- ZrNbCGa (P-3m1): r²SCAN+D3(BJ)-ATM ΔEf -0.74 eV atom⁻¹
- AlGaPbS4 (P4/nbm): MACE-MPA-0 (machine-learned potential) ΔEf -0.80 eV atom⁻¹
- AlC2Nb4Ti (P-6m2): TM ΔEf -0.48 eV atom⁻¹
- Se3TeTi2 (P-6m2): MS2 (remark: doubtful: it includes the strain energy of another functional's geometry) ΔEf -0.95 eV atom⁻¹
- GeTa (Pnma): SevenNet-l3i5 (machine-learned potential) ΔEf -0.15 eV atom⁻¹
- C6Co3LuSc2 (C2): LDA (remark: doubtful: it includes the strain energy of another functional's geometry) ΔEf -0.42 eV atom⁻¹
- Ag2C3CuN3Se3 (Cm): PBEsol ΔEf 0.34 eV atom⁻¹
- HgMg6Se3Te4 (R3m): HSE06 ΔEf -1.05 eV atom⁻¹
- MgZnMo2N4 (P-3m1): PET-OMat-S (machine-learned potential) ΔEf -0.60 eV atom⁻¹
- HfNbSnTi (P4mm): LDA (remark: doubtful: it includes the strain energy of another functional's geometry) ΔEf -0.29 eV atom⁻¹
- Te3Ti (P21/m): rVV10 ΔEf -0.44 eV atom⁻¹
- AgO3Sb (C2/m): r²SCAN+D4 ΔEf -1.18 eV atom⁻¹
- BaCu2Sn (R-3m): SevenNet-0 (machine-learned potential) ΔEf -0.30 eV atom⁻¹
- D022 TaPt3 (I4/mmm): MACE-MPA-0 (machine-learned potential) ΔEf -0.71 eV atom⁻¹
- CaMgS2 (Cmcm): PBEsol ΔEf -1.75 eV atom⁻¹
- BeCd2Se4Zn (R3m): r²SCAN ΔEf -0.74 eV atom⁻¹
- HfN2NbTi2 (Pm): r²SCAN ΔEf -1.31 eV atom⁻¹
- Cd2MgSe4Zn (P-42m): r²SCAN ΔEf -0.95 eV atom⁻¹
- AuCu (Pm-3m): r²SCAN ΔEf -0.05 eV atom⁻¹; vs measured: AuCu (P4/mmm): formation enthalpy = -18 kJ/mol (at 320 K, by liquid tin solution calorimetry)
- B4NbZr (Pmmm), superlattice with 1/1 periodicity: RPA@r²SCAN ΔEf -0.90 eV atom⁻¹
- Cu5Sn (C2): r²SCAN+SOC (remark: doubtful: it includes the strain energy of another functional's geometry) ΔEf 0.05 eV atom⁻¹
- Al2In4NP5 (Pm): WC (remark: doubtful: it includes the strain energy of another functional's geometry) ΔEf -0.24 eV atom⁻¹
- BaGa2O4 (P6322): SevenNet-0 (machine-learned potential) ΔEf -2.24 eV atom⁻¹
- HgMg2S2Te (P3m1): PBEsol ΔEf -0.85 eV atom⁻¹